With PBEsol, we obtain for La2NiPdMn2Ge4 in C222, no. 21 a formation energy of -0.63 eV/atom.

With PBEsol, we obtain for BP in P-6m2, no. 187 a formation energy of 0.78 eV/atom. As measured, BP (F-43m) has a formation enthalpy of -115.5 kJ/mol (298 K, fluorine combustion calorimetry).